First-principles data

Task: estimate the DFT (r2SCAN) result for Fe23Y3Gd3 [R3m, #160].
Answer: computed energy band gap 0.0 eV

Task: estimate the HSE06+D3 result for cubic zinc monosulfide.
Answer: computed energy band gap 3.5 eV
As measured, ZnS (F-43m) has a band gap of 3.6 eV (β, 0 K).

Task: estimate the r2SCAN+rVV10 result for FeAsTe [P2_1/c, #14].
Answer: computed energy band gap 0.9 eV

Q: What does r2SCAN+U give for Y16VMo15O48 [P-1]?
A: The computed energy band gap is 1.7 eV.

Q: What does G0W0 with spin-orbit coupling give for Ga2SiSe [I-42d, #122]?
A: The computed energy band gap is 1.8 eV.

Task: estimate the r2SCANh result for SnPbTe2 [P4/mmm, #123].
Answer: computed energy band gap 0.5 eV

Task: estimate the hybrid DFT (HSE06) result for MgCd3(CO3)4 [R-3].
Answer: computed energy band gap 5.1 eV

Task: estimate the hybrid DFT (HSE06) result for 4H-stannic sulfide.
Answer: computed energy band gap 2.0 eV
Measurements on SnS2 (P63mc) find a band gap of 2.22 eV (4-layer polytype, optical absorption).

Q: What does DFT (r2SCAN) give for Ba3MoN4 [Pbca]?
A: The computed energy band gap is 2.1 eV.

Task: estimate the hybrid DFT (HSE06) result for InCdAgS3 [Pna2_1, #33].
Answer: computed energy band gap 1.7 eV

Q: What does DFT (r2SCAN) give for ScSb5 [P21/m]?
A: The computed energy band gap is 0.0 eV.

Task: estimate the G0W0 with spin-orbit coupling result for ZnCd3Ag8Si4Te8Se8 [C2, #5].
Answer: computed energy band gap 1.3 eV

Q: What does hybrid DFT (HSE06) give for PrNbO4 [C2/c] (remark: 4f levels left out)?
A: The computed energy band gap is 5.3 eV.

Q: What does HSE06+D3 give for CuSbAs2 [I-42d, #122] (remark: without spin-orbit coupling)?
A: The computed energy band gap is 0.1 eV.

Q: What does G0W0 with spin-orbit coupling give for La2SrSe4 [I-42d, #122]?
A: The computed energy band gap is 3.1 eV.

Task: estimate the DD-r2SCANH with spin-orbit coupling result for Cu2MgSiTe4 [I-42m].
Answer: computed energy band gap 1.4 eV

Q: What does GW (G0W0@r2SCAN) give for CuBaSiTe3 [Pc, #7] (start: r²SCAN)?
A: The computed energy band gap is 2.3 eV.
Experimentally, CuBaSiTe3 (monoclinic) has a band gap of 1.65 eV.

Q: What does G0W0 with spin-orbit coupling give for NaSbTe2 [R-3m, #166]?
A: The computed energy band gap is 1.1 eV.
Experiment gives NaSbTe2 (alloy, Fm-3m) a band gap of 0.47 eV.

Task: estimate the hybrid DFT (HSE06) result for TiIn7Cd8Cs8F48 [P-1, #2].
Answer: computed energy band gap 2.0 eV

Q: What does r2SCAN+U give for MnZn2GeO6 [R3, #146]?
A: The computed energy band gap is 2.5 eV.

Q: What does an optimally tuned hybrid with spin-orbit coupling give for Ca2SrP2 [P-3m1, #164]?
A: The computed energy band gap is 2.7 eV.

Q: What does B3LYP give for InMg31Ge16 [I-43m, #217]?
A: The computed energy band gap is 0.0 eV.

Q: What does hybrid DFT (HSE06) give for Al20BiGd11O48 [F222, #22]?
A: The computed energy band gap is 5.1 eV.

Q: What does DFT (r2SCAN) give for Zr2ScN3 [P-3m1, #164] (NM calculation)?
A: The computed energy band gap is 0.0 eV.